Computed values

- HfZr$_2$N$_3$ (Cm), uniaxial [001] strain of +1.2%: PET-OMAD-S (machine-learned potential) volume 12 Å³/atom
- L21 MnNi$_2$Sn: PBE volume 14 Å³/atom; vs expt.: volume = 13.85 Å³/atom (diffraction)